In experiments on K3Ta2AsS11 (Cc), the optical gap is 2.21 eV (powder, electronic absorption spectroscopy). LC-ωPBE gives K3Ta2AsS11 (space group Cc) (single point on the r2SCAN geometry) a calculated bandgap of 7.69 eV.

Measurements on ScCo2 (Fd-3m) find a formation enthalpy of -0.337 eV per atom (give or take 0.022, by direct synthesis calorimetry). PBE0 predicts that ScCo2 (space group Fd-3m) has a formation energy per atom of -0.21 eV per atom.

Experimentally, ZrPt (Pm-3m) has a volume of 18.13 Å³/atom (diffraction). optB88-vdW predicts that ZrPt (space group Cmcm) has a V/N of 19.3 Å3/atom.

Measurements on Pd2Ga (Pnma) find a = 5.493, b = 4.064, c = 7.814 Å (diffraction, on the paper's own axes). vdW-DF-cx gives Pd2Ga (space group Pnma) a cell parameter a of 5.479 Å, a b of 4.055 Å and a c lattice constant of 7.795 Å.